Formula & Symmetry & Case & Method & Remark & Result & measured \\
\hline
cubic VKCs$_2$Cl$_6$ & Fm$\bar{3}$m & - & TM & - & spin polarisation in the vicinity of the Fermi level 100 %; largest local magnetic moment (spin contribution) 1.845 μ_B & - \\
Li2CdPbO4 & Imma & Imma order with 46% unlike pairs & r²SCAN & - & D$_{calc}$ 6.986 g/cm^3; mean distance to the closest neighbouring atom 2.202 Å; cell length a 6.286 Å; b-axis length 6.409 Å; c 9.382 Å & - \\
monoclinic PdTaTe$_4$ & Cm & - & DFT-LDA & - & density of states within about 0.2 eV of the Fermi energy 0.559 states/eV per atom & - \\
fcc silver & - & under biaxial strain of +0.75% in the (111) plane & DFT-LDA & doubtful: the k-mesh, or the interpolation on it, may be too coarse & volume 16.5 Å³ per atom & unstrained Ag (Fm-3m): volume = 17.06 Å³/atom (diffraction) \\
tetragonal triuranium silicide & I4/mcm & under biaxial strain of +3.6% in the (100) plane, other dimensions fixed & PET-MAD-S 1.6 (machine-learned potential) & - & E$_{strain}$ 40.84 meV atom⁻¹; direction-averaged in-plane stress σ$_{ip}$ (positive for tension) 8.663 GPa & - \\
tetragonal Ga$_2$CuAuLa & P4/nmm & - & LAK & doubtful: it includes the strain energy of another functional's geometry & formation energy from the elements -0.57 eV per atom & - \\
tetragonal Ni$_4$FeMn$_3$ & I4/mmm & - & r²SCAN & - & net magnetization 2.17 μB/atom & - \\
FeRh4Zn2Sn & P4/mmm & - & HSE & - & density of states within about 0.2 eV of the Fermi energy 0.144 states/eV per atom; spin polarisation in the vicinity of the Fermi level -19.29 %; largest local magnetic moment (spin contribution) 3.749 μ_B & - \\
monoclinic PtFe$_2$ & C2/m & at a pressure of 9 GPa & DFT-LDA & - & computed E$_{gap}$ 0.00 eV & - \\
β-InSe & P63/mmc & +2% uniaxial strain along [0001], other dimensions held & HSE06+D3 & - & computed E$_{gap}$ 1.39 eV & unstrained InSe (P63/mmc): band gap = 1.28 eV \\
BiCaPSr2 & P4/mmm & external pressure of 3 GPa & HSE & - & computed minimum vertical band gap 0.454 eV & - \\
rhombohedral BiInK$_2$Br$_6$ & R3 & - & GGA-PBEsol & - & volume 37.6 Å³ per atom & - \\
tetragonal SnNi$_3$ & I4/mmm & - & HSE & - & volume 12.5 Å³ per atom & SnNi3 (Fm-3m): volume = 13.37 Å³/atom (diffraction) \\
SrMg2Ti2O7 & Cm & Cm order with 50% unlike pairs & GGA-PBEsol & doubtful: it relaxed to a cell whose proportions differ from the given one's by over 8% & volume 11.3 Å³ per atom & - \\
rhombohedral Co$_3$VGe$_3$Si & R3 & - & PET-OMat-S (machine-learned potential) & - & volume 12.8 Å³ per atom & - \\
tetragonal magnesium bromide & I$\bar{4}$2d & - & r²SCAN & - & volume 33.5 Å³ per atom & - \\
cubic CmPt$_2$ & Fd$\bar{3}$m & ε_[111] = +1%, uniaxial & GGA-PBEsol & - & density of states within about 0.2 eV of the Fermi energy 0.504 states/eV per atom; largest local magnetic moment (spin contribution) 6.693 μ_B; E$_{strain}$ 1.440 meV atom⁻¹; uniaxial tensile stress (negative in compression) 2.448 GPa & - \\
rhombohedral Ga$_2$Y$_2$Se & R$\bar{3}$m & under biaxial strain of -3% in the (0001) plane & r²SCAN & - & volume 21.5 Å³ per atom & - \\
tetragonal In$_9$LaCa$_2$ & I4/mmm & ordered I4/mmm structure with 56% unlike-atom pairs & MACE-MPA-0 (machine-learned potential) & - & formation energy from the elements -0.38 eV per atom & - \\
orthorhombic ordered Zr$_{0.5}$Ti$_{2.5}$S$_4$ & Cmmm & ε_[001] = +1.5%, uniaxial & MACE-MPA-0 (machine-learned potential) & - & volume 17.0 Å³ per atom & - \\
triclinic CF$_5$NS$_2$ & P$\bar{1}$ & at a pressure of 3 GPa & rev-vdW-DF2 & - & computed E$_{gap}$ 2.72 eV & - \\
BaRhO6Br & P312 & - & r²SCAN & - & D$_{calc}$ 5.271 g/cm^3; cell length a 5.111 Å; c 5.794 Å & - \\
tetragonal AgIn$_4$Ni & P4/mmm & under biaxial strain of +1% in the (001) plane & DFT-LDA & - & density of states within about 0.2 eV of the Fermi energy 0.416 states/eV per atom & - \\
tetragonal ZnPt$_5$ & P4/mmm & - & PET-OMat-S (machine-learned potential) & - & G$_H$ 56.04 GPa; E$_{VRH}$ 154.8 GPa; second-order elastic constant C$_{11}$ 326.4 GPa; second-order elastic constant C$_{12}$ 134.9 GPa; second-order elastic constant C$_{13}$ 195.5 GPa; second-order elastic constant C$_{33}$ 258.7 GPa & - \\